Compound; Symmetry; System; Theory; Remark; Computed band gap E_g [eV]; lab value
Sc4Cu3AgO8; Imm2; -; GGA-PBEsol; -; 2.28; -
(010) TbH2O2Cl surface; P2_1/m; 3.6 Å thick; HLE17; "not the ground state; doubtful: the cells may differ in a second way, such as a distortion that only some of them made, so their differences needn't come from the stated change"; 1.38; -
(10-10) CrRh5 surface; P-62m; 16.0 Å thick; HSE12s; -; 0.00; -
SnS; Cmc2_1; ultrathin sheet, 3 ML; OFR2; -; 1.31; SnS (Pnma): optical gap = 1.41 eV (film, 4 layers, 1.8 nm, optical absorbance)
(11-20) Sc2ZrN2 surface; R-3m; 11.2 Å thick; HSE; -; 0.00; -
orthorhombic SiAs2; -; ultrathin sheet, 2 ML; HSE06+D3; -; 1.86; -
Cu8In; I4/mmm; (100) surface, 3.9 Å film; HSE; -; 0.00; -
Ti2Ta4Nb; P-1; (010) surface, 6.1 Å film; r²SCAN; -; 0.00; -